Relaxed structures from a DFT study of Mn on Ta's site in Ta3N5 (Cmcm)

They can include metastable forms and reference structures, such as a clean host or a free molecule. Learned potentials proposed many of the starting structures, and made any amorphous part.

A periodic cell (MnN50Ta29, charge +1, net moment 1 μB), relaxed in HSE06 with forces of up to 0.13 eV/Å left:
80
Lattice="0 -10.2616 0 0 0 10.2984 -9.6807 -5.1308 0" pbc="T T T"
Ta -7.74 -11.656 0.621
Ta -3.87 -11.643 0.615
Ta -9.673 -6.514 0.622
Ta -5.796 -6.51 0.615
Ta -1.923 -6.521 0.618
N -9.677 -12.279 0.766
N -5.81 -12.259 0.773
N -7.744 -7.122 0.774
N -3.86 -7.126 0.772
N -1.929 -1.991 0.776
N -9.678 -14.937 1.24
N -7.721 -9.798 1.225
N -3.841 -9.796 1.219
N -5.829 -4.665 1.222
N -1.945 -4.665 1.227
N -7.767 -12.703 2.594
Ta -7.679 -8.282 2.57
Ta -3.851 -8.268 2.581
N -5.788 -7.61 2.572
N -1.91 -7.57 2.594
N -9.677 -7.534 2.58
Ta -5.843 -3.139 2.589
Ta -2.007 -3.15 2.573
N -3.889 -2.481 2.578
Ta -0.007 -8.299 2.654
N -7.78 -9.777 3.947
N -3.875 -9.788 3.935
N -5.805 -4.659 3.939
N -1.892 -4.645 3.946
N -9.68 -14.906 4.069
Ta -9.674 -6.578 4.321
N -5.816 -12.248 4.393
N -7.722 -7.093 4.363
N -3.857 -7.117 4.388
N -1.952 -1.96 4.369
N -9.678 -12.29 4.456
Ta -3.883 -11.634 4.548
Ta -7.748 -11.649 4.566
Ta -5.783 -6.504 4.552
Ta -1.918 -6.514 4.565
Mn -9.678 -13.89 5.795
Ta -7.74 -8.863 5.761
Ta -3.843 -8.901 5.767
Ta -5.833 -3.767 5.78
Ta -1.93 -3.729 5.761
N -7.752 -13.421 5.913
N -5.811 -8.289 5.919
N -1.917 -8.288 5.918
N -9.67 -8.077 5.889
N -3.854 -3.159 5.917
N -3.863 -10.752 6.373
N -7.753 -10.72 6.379
N -5.799 -5.622 6.373
N -1.911 -5.586 6.378
N -9.674 -5.289 6.52
N -5.8 -12.97 7.718
N -9.669 -12.939 7.684
Ta -7.74 -12.283 7.695
Ta -3.867 -12.285 7.73
N -7.74 -7.827 7.743
N -3.864 -7.836 7.72
Ta -5.779 -7.157 7.732
Ta -1.907 -7.153 7.691
N -1.923 -2.686 7.737
Ta -9.665 -7.192 7.84
N -7.745 -10.753 9.092
N -3.866 -10.756 9.089
N -9.668 -5.615 9.059
N -5.801 -5.627 9.087
N -1.927 -5.621 9.091
N -7.746 -13.416 9.524
N -9.674 -8.297 9.531
N -5.789 -8.305 9.537
N -1.915 -8.285 9.52
N -3.874 -3.175 9.535
Ta -9.675 -13.993 9.724
Ta -7.708 -8.918 9.686
Ta -3.853 -8.897 9.684
Ta -5.817 -3.77 9.686
Ta -1.964 -3.789 9.691

A periodic cell (MnN50Ta29, net moment 2 μB), relaxed in HSE06 with forces of up to 0.20 eV/Å left:
80
Lattice="0 -10.2616 0 0 0 10.2984 -9.6807 -5.1308 0" pbc="T T T"
Ta -7.739 -11.643 0.605
Ta -3.865 -11.636 0.608
Ta -9.678 -6.489 0.638
Ta -5.809 -6.505 0.61
Ta -1.934 -6.51 0.605
N -5.806 -12.248 0.764
N -7.749 -7.11 0.768
N -3.875 -7.117 0.762
N -0.001 -7.117 0.751
N -1.934 -1.978 0.769
N -7.743 -9.782 1.217
N -3.863 -9.787 1.213
N -0.004 -9.784 1.247
N -5.821 -4.656 1.213
N -1.941 -4.651 1.217
N -7.751 -12.686 2.573
Ta -7.738 -8.263 2.573
Ta -3.875 -8.255 2.574
Ta -0.013 -8.249 2.596
N -5.808 -7.59 2.574
N -1.935 -7.556 2.574
Ta -5.829 -3.125 2.577
Ta -1.962 -3.132 2.575
N -3.876 -2.458 2.576
N -0.002 -2.415 2.582
N -7.772 -9.781 3.943
N -3.874 -9.79 3.926
N -5.809 -4.66 3.926
N -1.91 -4.649 3.942
N -0.002 -9.737 3.982
N -5.815 -12.25 4.386
N -7.745 -7.091 4.378
N -3.868 -7.118 4.385
N -0.001 -7.144 4.42
N -1.936 -1.961 4.383
Ta -3.878 -11.64 4.535
Ta -9.677 -6.509 4.46
Ta -5.798 -6.508 4.538
Ta -7.756 -11.66 4.551
Ta -1.921 -6.526 4.553
Mn -0.001 -8.846 5.701
Ta -7.753 -8.883 5.756
Ta -3.85 -8.9 5.762
Ta -5.834 -3.769 5.766
Ta -1.927 -3.749 5.758
N -7.769 -13.433 5.899
N -5.814 -8.292 5.913
N -1.908 -8.301 5.901
N -9.676 -8.195 5.912
N -3.862 -3.162 5.912
N -9.675 -5.459 6.338
N -3.873 -10.751 6.362
N -7.761 -10.741 6.372
N -5.802 -5.621 6.363
N -1.914 -5.609 6.371
N -9.675 -12.952 7.746
N -5.811 -12.974 7.707
Ta -7.761 -12.298 7.691
Ta -3.867 -12.286 7.715
N -7.746 -7.798 7.729
N -3.864 -7.842 7.709
Ta -5.788 -7.156 7.718
Ta -1.895 -7.169 7.692
N -1.927 -2.666 7.724
Ta -9.667 -7.145 7.797
N -3.873 -10.751 9.079
N -7.743 -10.745 9.078
N -9.673 -5.606 9.092
N -5.8 -5.62 9.079
N -1.932 -5.615 9.077
N -7.739 -13.412 9.536
N -9.679 -8.286 9.515
N -5.805 -8.294 9.527
N -1.936 -8.283 9.533
N -3.87 -3.163 9.526
Ta -7.735 -8.908 9.681
Ta -3.871 -8.895 9.677
Ta -0.002 -8.866 9.675
Ta -5.813 -3.764 9.677
Ta -1.949 -3.778 9.681

A periodic cell (MnN50Ta29, charge -1, net moment 3 μB), relaxed in HSE06 with forces of up to 0.20 eV/Å left:
80
Lattice="0 -10.2616 0 0 0 10.2984 -9.6807 -5.1308 0" pbc="T T T"
Ta -7.745 -11.626 0.602
Ta -3.868 -11.638 0.609
Ta -9.678 -6.502 0.633
Ta -5.806 -6.509 0.609
Ta -1.926 -6.497 0.603
N -5.809 -12.242 0.763
N -7.743 -7.106 0.767
N -3.871 -7.111 0.761
N 0 -7.105 0.756
N -1.94 -1.975 0.768
N -7.752 -9.778 1.213
N -3.872 -9.785 1.212
N -5.814 -4.654 1.212
N -1.932 -4.647 1.212
N -0.004 -9.781 1.254
N -7.751 -12.686 2.579
Ta -7.769 -8.254 2.577
Ta -3.881 -8.251 2.57
Ta -0.012 -8.255 2.602
N -5.809 -7.581 2.573
N -1.935 -7.554 2.577
Ta -5.823 -3.12 2.574
Ta -1.934 -3.122 2.578
N -3.875 -2.449 2.577
N -0.002 -2.44 2.564
N -7.769 -9.792 3.939
N -3.867 -9.792 3.921
N -5.812 -4.66 3.922
N -1.912 -4.661 3.937
N -0.005 -9.723 3.991
N -5.809 -12.253 4.387
N -7.749 -7.102 4.379
N -3.875 -7.123 4.385
N -0.003 -7.148 4.439
N -1.932 -1.972 4.382
Ta -3.862 -11.643 4.531
Ta -5.814 -6.508 4.532
Ta -7.749 -11.667 4.552
Ta -1.931 -6.533 4.552
Ta -9.677 -6.448 4.599
Mn -0.004 -8.817 5.719
Ta -7.748 -8.895 5.757
Ta -3.848 -8.902 5.757
Ta -5.834 -3.768 5.765
Ta -1.929 -3.762 5.758
N -7.756 -13.441 5.9
N -9.675 -8.263 5.915
N -5.809 -8.295 5.912
N -1.92 -8.31 5.904
N -3.863 -3.165 5.91
N -3.874 -10.754 6.362
N -7.735 -10.748 6.374
N -9.675 -5.551 6.36
N -5.802 -5.622 6.362
N -1.942 -5.617 6.372
N -9.676 -12.964 7.729
N -5.806 -12.976 7.708
Ta -7.758 -12.31 7.688
Ta -3.857 -12.284 7.713
N -7.743 -7.807 7.725
N -3.868 -7.848 7.714
Ta -5.798 -7.153 7.714
Ta -1.899 -7.181 7.689
Ta -9.669 -7.059 7.691
N -1.927 -2.67 7.719
N -7.756 -10.745 9.072
N -3.875 -10.746 9.077
N -9.676 -5.594 9.106
N -5.797 -5.615 9.077
N -1.918 -5.614 9.071
N -7.738 -13.416 9.533
N -9.68 -8.266 9.525
N -5.81 -8.288 9.53
N -1.936 -8.285 9.533
N -3.866 -3.158 9.526
Ta -7.764 -8.891 9.662
Ta -3.876 -8.888 9.671
Ta -0.001 -8.873 9.681
Ta -5.809 -3.759 9.675
Ta -1.922 -3.763 9.666

A periodic cell (MnN50Ta29, charge -2, net moment 4 μB), relaxed in HSE06 with forces of up to 0.14 eV/Å left:
80
Lattice="0 -10.2616 0 0 0 10.2984 -9.6807 -5.1308 0" pbc="T T T"
Ta -7.742 -11.63 0.607
Ta -3.863 -11.636 0.618
Ta -9.678 -6.493 0.605
Ta -5.811 -6.504 0.618
Ta -1.931 -6.499 0.611
N -0.002 -7.093 0.746
N -5.804 -12.239 0.768
N -7.749 -7.098 0.77
N -3.88 -7.107 0.766
N -1.936 -1.97 0.771
N -7.754 -9.781 1.219
N -3.885 -9.784 1.223
N -0.004 -9.779 1.199
N -5.804 -4.651 1.223
N -1.935 -4.65 1.221
N -7.746 -12.696 2.575
Ta -7.774 -8.264 2.577
Ta -0.015 -8.272 2.58
Ta -3.889 -8.249 2.571
N -5.816 -7.578 2.571
N -1.943 -7.566 2.572
Ta -5.821 -3.119 2.577
Ta -1.936 -3.133 2.579
N -0.006 -2.476 2.55
N -3.874 -2.444 2.575
N -0.002 -9.82 3.83
N -7.769 -9.803 3.941
N -3.867 -9.782 3.931
N -5.814 -4.651 3.933
N -1.913 -4.673 3.941
N -5.802 -12.24 4.381
N -0.002 -7.186 4.409
N -7.745 -7.108 4.371
N -3.883 -7.107 4.376
N -1.939 -1.979 4.375
Ta -3.858 -11.633 4.538
Ta -5.821 -6.502 4.541
Ta -7.75 -11.688 4.571
Ta -1.933 -6.558 4.574
Ta -9.678 -6.466 4.554
Mn 0 -8.919 5.599
Ta -7.747 -8.904 5.748
Ta -1.925 -3.771 5.746
Ta -3.851 -8.879 5.773
Ta -5.824 -3.744 5.778
N -7.702 -13.382 5.938
N -9.674 -8.309 5.911
N -5.811 -8.278 5.915
N -1.975 -8.249 5.941
N -3.857 -3.149 5.915
N -9.676 -5.603 6.32
N -7.73 -10.739 6.383
N -3.861 -10.745 6.37
N -5.812 -5.612 6.368
N -1.941 -5.607 6.381
N -5.777 -12.975 7.74
Ta -7.751 -12.301 7.701
Ta -3.848 -12.275 7.719
N -7.744 -7.812 7.729
N -3.893 -7.848 7.746
Ta -1.901 -7.169 7.705
Ta -9.668 -7.072 7.674
Ta -5.805 -7.144 7.719
N -1.921 -2.675 7.727
N -9.674 -12.845 7.853
N -7.724 -10.737 9.085
N -3.875 -10.739 9.084
N -9.673 -5.593 9.072
N -5.796 -5.61 9.082
N -1.949 -5.607 9.085
N -7.719 -13.418 9.547
N -9.679 -8.272 9.529
N -5.822 -8.277 9.545
N -1.953 -8.29 9.545
N -3.853 -3.148 9.543
Ta -7.764 -8.89 9.668
Ta -3.888 -8.882 9.675
Ta -0.001 -8.856 9.652
Ta -5.797 -3.754 9.677
Ta -1.922 -3.762 9.67

A periodic cell (MnN50Ta29, charge +2), relaxed in DD-RSH-CAM with forces of up to 0.35 eV/Å left:
80
Lattice="0 -10.2616 0 0 0 10.2984 -9.6807 -5.1308 0" pbc="T T T"
Ta -7.697 -11.648 0.607
Ta -3.868 -11.632 0.598
Ta -5.809 -6.504 0.597
Ta -1.979 -6.512 0.605
Ta -0.002 -1.346 0.655
N -5.793 -12.254 0.761
N -7.759 -7.125 0.773
N -3.89 -7.126 0.755
N -0.004 -7.103 0.751
N -1.928 -1.988 0.777
N -7.692 -9.789 1.218
N -3.849 -9.792 1.205
N -5.832 -4.663 1.202
N -1.997 -4.657 1.217
N -9.679 -14.916 1.284
N -7.733 -12.709 2.547
Ta -0.011 -8.148 2.496
Ta -7.678 -8.273 2.565
Ta -3.868 -8.278 2.581
N -5.792 -7.591 2.579
N -1.957 -7.572 2.55
Ta -5.835 -3.152 2.579
Ta -2.025 -3.147 2.571
N -3.897 -2.465 2.58
N -0.003 -2.42 2.616
N -7.739 -9.757 3.948
N -3.882 -9.802 3.927
N -5.806 -4.674 3.927
N -1.935 -4.625 3.95
N 0 -9.713 4.122
N 0 -7.013 4.238
N -5.852 -12.28 4.41
N -7.728 -7.078 4.375
N -3.838 -7.147 4.409
N -1.961 -1.933 4.375
Ta -0.001 -1.499 4.367
Ta -7.792 -11.62 4.522
Ta -3.918 -11.641 4.533
Ta -5.761 -6.517 4.535
Ta -1.88 -6.501 4.529
Mn -9.637 -14.189 5.684
Ta -7.726 -8.858 5.774
Ta -3.808 -8.903 5.772
Ta -5.846 -3.777 5.769
Ta -1.949 -3.737 5.772
N -7.914 -13.477 5.883
N -5.794 -8.317 5.915
N -1.776 -8.324 5.883
N -9.679 -8.067 5.903
N -3.884 -3.199 5.915
N -3.86 -10.759 6.357
N -7.802 -10.737 6.354
N -5.82 -5.63 6.361
N -1.888 -5.602 6.362
N -9.644 -5.225 6.498
N -5.852 -12.975 7.667
Ta -7.787 -12.26 7.711
Ta -3.889 -12.291 7.715
N -7.736 -7.814 7.733
N -3.825 -7.846 7.674
Ta -5.769 -7.165 7.71
Ta -1.868 -7.14 7.704
N -1.941 -2.674 7.728
N -9.672 -12.914 7.836
Ta -9.672 -7.206 7.893
N -3.873 -10.76 9.071
N -7.726 -10.744 9.078
N -5.81 -5.629 9.072
N -1.947 -5.61 9.079
N -0.005 -0.489 9.093
N -7.74 -13.407 9.548
N -9.68 -8.315 9.52
N -5.787 -8.299 9.512
N -1.935 -8.281 9.541
N -3.892 -3.166 9.511
Ta -7.699 -8.909 9.688
Ta -3.856 -8.906 9.674
Ta -0.003 -8.849 9.668
Ta -5.829 -3.777 9.671
Ta -1.986 -3.78 9.686

A periodic cell (MnN50Ta29, charge +2), relaxed in DD-RSH-CAM with forces of up to 0.31 eV/Å left:
80
Lattice="0 -10.2616 0 0 0 10.2984 -9.6807 -5.1308 0" pbc="T T T"
Ta -7.713 -11.649 0.597
Ta -3.867 -11.633 0.604
Ta -5.809 -6.504 0.606
Ta -1.961 -6.517 0.599
Ta 0.001 -1.368 0.627
N -5.806 -12.251 0.758
N -7.756 -7.12 0.772
N -3.876 -7.119 0.756
N -0.001 -7.138 0.757
N -1.93 -1.987 0.773
N -7.707 -9.797 1.215
N -3.849 -9.789 1.205
N -5.831 -4.66 1.205
N -1.974 -4.665 1.213
N -0.004 -9.791 1.258
Ta -7.674 -8.296 2.547
Ta -0.009 -8.21 2.516
N -7.759 -12.704 2.577
Ta -3.867 -8.27 2.572
N -5.792 -7.603 2.562
N -1.927 -7.565 2.572
Ta -2.023 -3.165 2.55
Ta -5.835 -3.143 2.575
N -3.894 -2.474 2.567
N -0.002 -2.46 2.579
N -3.888 -9.788 3.924
N -5.801 -4.658 3.927
N -1.916 -4.638 3.949
N -7.759 -9.769 3.952
N -0.005 -9.787 4.117
Ta -9.676 -6.714 4.346
N -5.824 -12.253 4.379
N -0.001 -7.154 4.407
N -7.719 -7.056 4.351
N -3.857 -7.124 4.376
N -1.961 -1.929 4.359
Ta -7.751 -11.652 4.55
Ta -3.9 -11.632 4.533
Ta -5.773 -6.499 4.541
Ta -1.922 -6.518 4.549
Ta -7.723 -8.886 5.768
Ta -3.853 -8.901 5.757
Mn -0.001 -8.714 5.794
Ta -5.831 -3.77 5.766
Ta -1.958 -3.75 5.768
N -7.752 -13.404 5.906
N -5.81 -8.288 5.914
N -1.924 -8.274 5.909
N -9.674 -8.114 5.878
N -3.866 -3.162 5.91
N -7.765 -10.724 6.377
N -3.871 -10.749 6.359
N -5.802 -5.619 6.362
N -1.921 -5.591 6.374
N -9.676 -5.32 6.52
N -9.675 -12.952 7.712
N -5.806 -12.959 7.709
Ta -7.733 -12.28 7.696
Ta -3.87 -12.276 7.718
N -7.747 -7.822 7.732
N -3.865 -7.828 7.712
Ta -5.785 -7.149 7.722
Ta -1.926 -7.148 7.694
N -1.926 -2.683 7.722
Ta -9.672 -7.196 7.847
N -3.867 -10.751 9.077
N -7.738 -10.748 9.082
N -9.675 -5.618 9.074
N -5.812 -5.622 9.076
N -1.938 -5.615 9.08
N -7.748 -13.409 9.524
N -9.68 -8.298 9.528
N -5.799 -8.297 9.525
N -1.925 -8.279 9.521
N -3.878 -3.165 9.522
Ta -7.713 -8.909 9.675
Ta -3.866 -8.895 9.67
Ta -0.001 -8.857 9.664
Ta -5.816 -3.768 9.67
Ta -1.971 -3.778 9.679

A periodic cell (MnN50Ta29, charge +1, net moment 1 μB), relaxed in DD-RSH-CAM with forces of up to 0.13 eV/Å left:
80
Lattice="0 -10.2616 0 0 0 10.2984 -9.6807 -5.1308 0" pbc="T T T"
Ta -7.739 -11.656 0.622
Ta -3.868 -11.642 0.616
Ta -9.673 -6.512 0.622
Ta -5.798 -6.514 0.619
Ta -1.924 -6.524 0.619
N -9.677 -12.28 0.765
N -5.809 -12.26 0.773
N -7.745 -7.124 0.779
N -3.861 -7.129 0.773
N -1.929 -1.991 0.78
N -9.679 -14.935 1.235
N -7.721 -9.798 1.227
N -3.845 -9.797 1.22
N -5.827 -4.668 1.219
N -1.946 -4.667 1.226
N -7.762 -12.708 2.592
Ta -7.677 -8.284 2.573
Ta -3.852 -8.271 2.582
Ta -0.009 -8.295 2.638
N -5.788 -7.611 2.573
N -1.914 -7.577 2.593
N -9.677 -7.535 2.58
Ta -2.01 -3.153 2.573
Ta -5.842 -3.144 2.587
N -3.888 -2.481 2.575
N -7.77 -9.779 3.949
N -3.873 -9.791 3.939
N -5.803 -4.66 3.94
N -1.899 -4.646 3.947
N 0.001 -9.78 4.045
Ta -9.67 -6.582 4.315
N -9.677 -12.284 4.449
N -5.811 -12.249 4.388
N -7.72 -7.092 4.364
N -3.86 -7.116 4.384
N -1.949 -1.961 4.368
Ta -3.879 -11.637 4.548
Ta -7.738 -11.648 4.564
Ta -5.784 -6.503 4.554
Ta -1.927 -6.512 4.565
Mn -9.677 -13.846 5.774
Ta -7.739 -8.862 5.762
Ta -3.85 -8.898 5.769
Ta -5.826 -3.769 5.781
Ta -1.93 -3.728 5.762
N -7.738 -13.414 5.918
N -5.812 -8.287 5.923
N -1.93 -8.28 5.924
N -9.67 -8.08 5.888
N -3.853 -3.159 5.918
N -3.862 -10.75 6.37
N -7.753 -10.719 6.378
N -5.801 -5.621 6.374
N -1.912 -5.586 6.378
N -9.672 -5.33 6.541
N -5.798 -12.965 7.72
N -9.669 -12.93 7.695
Ta -7.736 -12.277 7.699
Ta -3.863 -12.285 7.727
N -7.742 -7.828 7.743
N -3.865 -7.831 7.726
Ta -5.781 -7.157 7.733
Ta -1.913 -7.148 7.697
N -1.921 -2.686 7.735
Ta -9.666 -7.194 7.84
N -7.74 -10.752 9.093
N -3.866 -10.758 9.087
N -9.668 -5.616 9.066
N -5.802 -5.627 9.089
N -1.932 -5.619 9.094
N -7.744 -13.415 9.525
N -9.675 -8.301 9.535
N -5.792 -8.304 9.537
N -1.92 -8.286 9.521
N -3.874 -3.171 9.534
Ta -9.676 -13.991 9.711
Ta -7.712 -8.92 9.688
Ta -3.857 -8.901 9.684
Ta -5.816 -3.769 9.685
Ta -1.963 -3.787 9.693

A periodic cell (MnN50Ta29, net moment 2 μB), relaxed in DD-RSH-CAM with forces of up to 0.13 eV/Å left:
80
Lattice="0 -10.2616 0 0 0 10.2984 -9.6807 -5.1308 0" pbc="T T T"
Ta -7.734 -11.642 0.604
Ta -3.865 -11.633 0.611
Ta -9.679 -6.486 0.636
Ta -5.809 -6.505 0.613
Ta -1.938 -6.516 0.607
N 0 -7.115 0.75
N -5.806 -12.247 0.764
N -7.75 -7.11 0.772
N -3.875 -7.117 0.762
N -1.935 -1.977 0.772
N -7.743 -9.782 1.219
N -3.868 -9.785 1.217
N -0.004 -9.783 1.245
N -5.819 -4.656 1.214
N -1.942 -4.653 1.213
N -7.751 -12.685 2.57
Ta -7.735 -8.268 2.573
Ta -3.876 -8.257 2.576
Ta -0.015 -8.248 2.576
N -5.809 -7.593 2.573
N -1.937 -7.555 2.573
Ta -5.831 -3.127 2.577
Ta -1.968 -3.138 2.572
N -3.878 -2.461 2.574
N -0.003 -2.422 2.583
N -7.762 -9.789 3.945
N -3.873 -9.79 3.93
N -0.005 -9.769 3.929
N -5.809 -4.659 3.928
N -1.917 -4.656 3.939
N -5.813 -12.249 4.383
N -0.003 -7.159 4.419
N -7.74 -7.101 4.378
N -3.871 -7.115 4.382
N -1.942 -1.974 4.381
Ta -3.878 -11.639 4.534
Ta -9.677 -6.534 4.46
Ta -5.798 -6.505 4.54
Ta -7.751 -11.666 4.553
Ta -1.927 -6.528 4.558
Mn -0.001 -8.805 5.682
Ta -7.749 -8.886 5.759
Ta -3.856 -8.896 5.766
Ta -5.827 -3.767 5.771
Ta -1.931 -3.757 5.759
N -7.747 -13.424 5.906
N -5.816 -8.286 5.92
N -1.93 -8.289 5.91
N -9.677 -8.209 5.908
N -3.858 -3.157 5.916
N -9.675 -5.489 6.332
N -7.759 -10.739 6.371
N -3.869 -10.748 6.361
N -5.806 -5.618 6.365
N -1.918 -5.609 6.374
N -5.803 -12.971 7.713
Ta -7.756 -12.293 7.692
Ta -3.866 -12.282 7.715
N -7.745 -7.801 7.729
N -3.87 -7.839 7.719
Ta -5.787 -7.153 7.721
Ta -1.897 -7.163 7.698
N -1.926 -2.667 7.719
N -9.674 -12.916 7.777
Ta -9.667 -7.145 7.791
N -3.871 -10.75 9.078
N -7.733 -10.744 9.077
N -9.672 -5.604 9.091
N -5.8 -5.618 9.081
N -1.94 -5.61 9.081
N -7.736 -13.41 9.538
N -9.677 -8.279 9.515
N -5.807 -8.292 9.532
N -1.939 -8.284 9.534
N -3.868 -3.159 9.53
Ta -7.734 -8.907 9.682
Ta -3.873 -8.897 9.677
Ta -0.002 -8.862 9.664
Ta -5.811 -3.763 9.675
Ta -1.948 -3.771 9.68

A periodic cell (MnN50Ta29, charge -1, net moment 3 μB), relaxed in DD-RSH-CAM with forces of up to 0.22 eV/Å left:
80
Lattice="0 -10.2616 0 0 0 10.2984 -9.6807 -5.1308 0" pbc="T T T"
Ta -7.741 -11.627 0.603
Ta -3.866 -11.633 0.609
Ta -9.677 -6.501 0.635
Ta -5.807 -6.504 0.61
Ta -1.93 -6.499 0.603
N -5.807 -12.245 0.764
N -7.744 -7.105 0.768
N -3.874 -7.114 0.763
N 0 -7.102 0.751
N -1.939 -1.974 0.769
N -7.751 -9.781 1.213
N -3.873 -9.783 1.215
N -5.813 -4.652 1.215
N -1.934 -4.65 1.211
N -0.003 -9.78 1.254
N -7.749 -12.687 2.58
Ta -7.768 -8.258 2.574
Ta -3.885 -8.252 2.571
Ta -0.013 -8.247 2.587
N -5.81 -7.581 2.57
N -1.938 -7.555 2.578
Ta -5.821 -3.121 2.575
Ta -1.937 -3.126 2.575
N -0.003 -2.452 2.558
N -3.875 -2.45 2.574
N -7.765 -9.793 3.937
N -3.866 -9.793 3.926
N -0.005 -9.743 3.949
N -5.812 -4.66 3.927
N -1.915 -4.661 3.936
N -5.806 -12.252 4.383
N -7.75 -7.11 4.375
N -3.879 -7.122 4.382
N -0.003 -7.144 4.426
N -1.93 -1.98 4.378
Ta -3.859 -11.646 4.529
Ta -5.817 -6.51 4.531
Ta -7.741 -11.665 4.551
Ta -9.677 -6.459 4.604
Ta -1.939 -6.53 4.551
Mn -0.004 -8.806 5.722
Ta -7.744 -8.9 5.756
Ta -3.854 -8.898 5.76
Ta -5.829 -3.763 5.769
Ta -1.933 -3.768 5.756
N -7.742 -13.423 5.907
N -9.675 -8.273 5.915
N -5.811 -8.291 5.915
N -1.935 -8.291 5.913
N -3.861 -3.161 5.912
N -3.871 -10.751 6.358
N -7.735 -10.749 6.375
N -9.675 -5.585 6.356
N -5.806 -5.619 6.359
N -1.943 -5.617 6.374
N -5.8 -12.974 7.715
N -9.676 -12.939 7.745
Ta -7.747 -12.302 7.693
Ta -3.853 -12.282 7.712
N -7.744 -7.81 7.726
N -3.874 -7.846 7.721
Ta -5.8 -7.151 7.714
Ta -1.907 -7.172 7.695
Ta -9.668 -7.069 7.694
N -1.925 -2.672 7.721
N -7.749 -10.741 9.078
N -3.873 -10.746 9.076
N -9.677 -5.594 9.103
N -5.799 -5.615 9.075
N -1.924 -5.61 9.078
N -7.737 -13.416 9.531
N -9.679 -8.267 9.534
N -5.809 -8.283 9.531
N -1.937 -8.286 9.531
N -3.867 -3.153 9.527
Ta -7.761 -8.889 9.664
Ta -3.878 -8.892 9.673
Ta -0.001 -8.872 9.679
Ta -5.807 -3.762 9.677
Ta -1.926 -3.761 9.667

A periodic cell (MnN50Ta29, charge -2, net moment 4 μB), relaxed in DD-RSH-CAM with forces of up to 0.12 eV/Å left:
80
Lattice="0 -10.2616 0 0 0 10.2984 -9.6807 -5.1308 0" pbc="T T T"
Ta -7.739 -11.633 0.608
Ta -3.86 -11.631 0.618
Ta -9.676 -6.49 0.604
Ta -5.811 -6.504 0.62
Ta -1.928 -6.506 0.612
N -9.679 -12.228 0.744
N -5.801 -12.239 0.768
N -7.749 -7.099 0.773
N -3.879 -7.111 0.768
N -1.934 -1.968 0.772
N -7.752 -9.785 1.218
N -3.884 -9.782 1.226
N -0.002 -9.774 1.197
N -5.801 -4.652 1.222
N -1.934 -4.655 1.215
N -0.002 -2.482 2.547
N -7.742 -12.697 2.577
Ta -7.77 -8.268 2.575
Ta -3.888 -8.253 2.575
Ta -0.012 -8.271 2.583
N -5.813 -7.579 2.57
N -1.94 -7.568 2.576
Ta -5.816 -3.121 2.576
Ta -1.934 -3.136 2.574
N -3.869 -2.445 2.571
N 0 -9.825 3.823
N -7.763 -9.805 3.94
N -3.867 -9.784 3.934
N -5.81 -4.651 3.932
N -1.916 -4.672 3.937
N -5.798 -12.24 4.375
N -0.002 -7.184 4.411
N -7.745 -7.113 4.367
N -3.885 -7.105 4.372
N -1.934 -1.986 4.37
Ta -3.854 -11.634 4.535
Ta -5.822 -6.498 4.541
Ta -7.745 -11.686 4.573
Ta -1.937 -6.552 4.576
Ta -9.677 -6.467 4.554
Mn -0.001 -8.909 5.619
Ta -7.75 -8.906 5.748
Ta -1.926 -3.776 5.745
Ta -3.863 -8.875 5.775
Ta -5.816 -3.744 5.778
N -7.681 -13.369 5.942
N -9.676 -8.316 5.914
N -5.818 -8.272 5.917
N -1.998 -8.234 5.945
N -3.854 -3.146 5.916
N -9.677 -5.619 6.318
N -7.731 -10.738 6.386
N -3.862 -10.742 6.365
N -5.814 -5.612 6.368
N -1.943 -5.607 6.386
N -5.775 -12.971 7.744
Ta -7.75 -12.298 7.702
Ta -3.848 -12.272 7.716
N -7.75 -7.813 7.73
Ta -1.907 -7.168 7.708
Ta -9.672 -7.077 7.674
Ta -5.812 -7.141 7.721
N -1.923 -2.676 7.726
N -9.677 -12.848 7.84
N -3.903 -7.842 7.753
N -7.723 -10.736 9.087
N -3.875 -10.741 9.082
N -9.675 -5.595 9.069
N -5.798 -5.608 9.085
N -1.952 -5.605 9.089
N -7.721 -13.418 9.542
N -9.679 -8.273 9.534
N -5.822 -8.275 9.548
N -1.955 -8.292 9.541
N -3.855 -3.143 9.544
Ta -0.004 -8.858 9.645
Ta -7.763 -8.888 9.668
Ta -3.89 -8.886 9.675
Ta -5.799 -3.753 9.676
Ta -1.925 -3.757 9.668
